Computed values

formula  symmetry  case  method  calculated band gap [eV]  experiment
CsCl-type MgY  -  uniaxial strain ε = +1.6% along [110]  r²SCAN  0.00  -
CuScO2  R-3m  on the lattice of NaScO2  HSE  2.51  unstrained CuScO2 (3-layer polytype, R-3m): optical gap 3.88 eV (powder, UV-vis absorption spectra)
NiB (nickel monoboride)  Cmcm, no. 63  +3% biaxial strain parallel to (001), zero out-of-plane strain  rev-vdW-DF2  0.00  unstrained NiB (Cmcm): band gap 0 eV (metallic, no gap)
fluorite-type copper dialuminide  -  -  GGA-PBEsol  0.00  CuAl2 (CuAl2 type, I4/mcm): band gap 0 eV (a metal, no gap)
Al2 As1 Ga1 P2  P3m1, no. 156  +1% isotropic strain within the (0001) plane  GW (G0W0 from PBEsol)  2.01  -
Al3 Ir1  P6₃/mmc, no. 194  -4.5% biaxial strain parallel to (0001), zero out-of-plane strain  GGA-PBEsol  0.00  -
cubic perovskite CsCaBr3  Pm-3m  -  GLLB-SC  8.20  -
ilmenite cadmium metastannate  R-3, no. 148  -  GGA-PBE  0.98  band gap 3.07 eV (ilmenite)
Cu1 In2 Ni3  P-6m2, no. 187  lattice parameters set to Ni₃AgIn₂ values  optB86b-vdW  0.00  -
brucite-type ZnH₂O₂  -  -  HSE06@PBE  4.55  -
tetragonal rutile tin dioxide  -  at a pressure of 6 GPa  HSE  2.98  SnO2 (P42/mnm) at ambient pressure: band gap 3.62 eV (300 K)
Si1 Sn1  P6₃mc, no. 186  +2.25% isotropic strain within the (0001) plane  TASK  0.45  -
KNaTe  P4/nmm  -  GGA-PBEsol  1.96  -
Na₂Te (sodium telluride)  Fm-3m, no. 225  uniaxial strain ε = +1.6% along [110]  GW (G0W0 from PBE)  3.46  -
Li₂O (lithium oxide)  Fm-3m, no. 225  -  DFT-LDA  4.84  band gap 8.0 eV
rhombohedral Al4C3  R-3m  -1.6% biaxial strain in the (0001) plane  GGA-PBEsol  1.20  unstrained Al4C3 (R-3m): band gap 2.3 eV (single crystal, optical absorption)
defect chalcopyrite HgAl₂Te₄  -  -  PBEsol+D3(BJ)  1.06  -
zinc-blende BeS  F-43m  -  MS2  3.63  band gap 5.5 eV
cubic Sr2Si  Fm-3m  -  PBE0  1.34  -
Al2 C2 Ca1  P-3m1, no. 164  -  HSE06@PBE  1.71  -
D022 TiAl3  I4/mmm  +0.8% uniaxial strain along [001]  r²SCAN  0.00  unstrained TiAl3 (phase not stated): band gap 0 eV (metallic, no gap)
wurtzite ZnO  P63mc  at 8 GPa  r²SCAN  1.30  ZnO (P63mc) at ambient pressure: band gap 3.44 eV (0 K)
K4IBr3  Pm-3m  -  GGA-PBEsol  4.14  -
bcc tungsten  -  +2% isotropic strain within the (111) plane  r²SCAN  0.00  unstrained W (Im-3m): band gap 0 eV (a metal, no gap)
Hf1 N4 Ti3  P4/mmm, no. 123  -  GGA-PBEsol  0.00  -
Al1 As2 Ga1  P3m1, no. 156  uniaxial strain ε = +1.2% along [0001]  PBE0  2.18  -
zinc-blende boron phosphide  F-43m, no. 216  +1.5% isotropic strain within the (001) plane  PBE0  2.52  unstrained BP (F-43m): band gap 2.0 eV (298 K)
marcasite iron disulfide  -  -  HSE  2.14  -
Ga1 H1 Si1 Sr1  P3m1, no. 156  lattice parameters set to BaGaSiH values  GGA-PBEsol  0.39  -
β-silicon carbide  -  uniaxial strain ε = +0.8% along [110]  DFT-LDA  1.22  unstrained SiC (3C, F-43m): band gap 2.39 eV
B3 aluminum arsenide  -  uniaxial strain ε = -3% along [110]  GW (G0W0 from PBE)  1.78  unstrained AlAs (zinc blende, F-43m): band gap 2.1 eV (photoresponse of surface barrier contact)
famatinite-type InGa₃P₄  I-42m, no. 121  -  PBE+D3(BJ)  1.48  -